compound, symmetry, system, functional, remark, result, lab value
chromium(II) bromide (CrBr2), "Cmc21, orthorhombic", -, HSE06+D3, not the ground state, computed band gap E_g 2.85 eV, -
Al6CuRu2, "C2/m, monoclinic", at 5 GPa, r2SCAN, -, average volume per atom 13.4 Å3/atom, -
Ca4N4Ti, "P-1, triclinic", -3% uniaxial strain along [001], r2SCAN, -, average volume per atom 15.6 Å3/atom, unstrained Ca4N4Ti (P-1): volume 15.77 Å³/atom (diffraction)
Al4Cr3Ni, "P4/mmm, tetragonal", -, PBEsol, -, power reflection coefficient at 589 nm 51.45 %; refractive index n (λ = 589 nm) 2.977; extinction coefficient at 589 nm 2.952; refractive index n (λ = 193 nm) 2.406; extinction coefficient at 193 nm 2.455, -
Be2Mg2Te5Zn, "R3m, rhombohedral", -, PET-MAD-S 1.6 (machine-learned potential), -, average volume per atom 23.0 Å3/atom, -
AlGa2N3, "Cm, monoclinic", Cm order with 44% unlike pairs, r2SCAN, -, average volume per atom 11.1 Å3/atom, -
Cl6IrLiTl, "P312, trigonal", -, PBEsol, doubtful, c-axis lattice parameter 6.280 angstrom; average distance from the Tl site to its 6 nearest neighbors 2.953 angstrom, -
Ba8GeP8Sn3, "P1, triclinic", -2.4% biaxial strain in the (001) plane, HSE06, -, computed band gap E_g 0.77 eV, -
NiAuIn, Imma, +0.8% uniaxial strain along [010], PBEsol, -, "density of electronic states g(E) within roughly 0.2 eV on either side of the Fermi level 0.465 states/eV per atom; strain-induced change in total energy 0.195 meV/atom; uniaxial stress (+ tensile, − compressive) 0.562 GPa", -
Ba3Nb2TiO9, P-3m1, -, optB86b-vdW, -, density of electronic states g(E) within roughly 0.4 eV on either side of the Fermi level 0.239 states/eV per atom, -
HfIr6Sn, "P4/mmm, tetragonal", -, M06-SX, -, density of electronic states g(E) within roughly 0.2 eV on either side of the Fermi level 0.318 states/eV per atom, -
Al7CoCu4, "Cmm2, orthorhombic", -, EAM (force field), -, lowest zone-centre optic mode frequency (negative when imaginary) -32.81 cm^-1, -
LaAlO3, P21/m, -, MACE-MPA-0 (machine-learned potential), -, G_VRH 54.88 GPa; Young's modulus (Voigt–Reuss–Hill average) 141.8 GPa; Poisson's ratio (Voigt–Reuss–Hill average) 0.292; longitudinal sound speed in the polycrystalline material 6.152 km/s; polycrystalline transverse sound velocity 3.332 km/s; θ_D from the mean sound velocity 455.3 K, -
Ti2MnPt2CoAl2, P-4m2, -, r2SCAN, -, net magnetization 0.25 μB per atom, -
GaPt4Sc5, "P4/mmm, tetragonal", -, r2SCAN, -, average volume per atom 18.0 Å3/atom, -
LaYLiAl, P4mm, -, r2SCAN, -, average volume per atom 26.7 Å3/atom, -